DFT results

Compound	Symmetry	Case	experimental value	Method	Remark	Mean atomic volume [A^3/atom]
potassium tetratitanate	C2/m, monoclinic	-	-	DFT-HSE06	-	13
nitronium nitrate (dinitrogen pentoxide)	-	-	volume = 11.89 Å³/atom (diffraction)	rev-vdW-DF2	-	12
Hf2NiSi4Ta	Pmm2, orthorhombic	-	-	DFT-r2SCAN	-	15
CuCoSnSe4	Imma	-	-	PET-OMAD-S (machine-learned potential)	-	20
Ni2CuPb	Fm-3m	-	-	PET-OMat-S (machine-learned potential)	-	14
SnMg4O5	I4/mmm	-	-	MACE-MPA-0 (machine-learned potential)	-	12
ordered SnSi0.5Ge2.5C	Cm, monoclinic	-1% (001) biaxial strain	-	DFT-PBEsol	-	19
Cu2Si2U	P4/nmm, tetragonal	+3% (100) biaxial strain	unstrained Cu2Si2U (I4/mmm): volume = 15.75 Å³/atom (diffraction)	DFT-PBEsol	-	16
lithium superoxide	Fm-3m, cubic	-	volume = 8.59 Å³/atom (diffraction)	DFT-PBEsol	-	8
C4H6I2N2Zn	Cmcm, orthorhombic	external pressure of 4 GPa	C4H6I2N2Zn (Cmcm) at ambient pressure: volume = 17.37 Å³/atom (220 K, diffraction)	vdW-DF3-opt2	-	13
BaIO6Rh	P312, trigonal	external pressure of 5 GPa	-	DFT-HSE06	doubtful: two programs disagree under PBEsol	14
C6H28N6S6Si2	P-1, triclinic	-	-	DFT-r2SCAN	-	10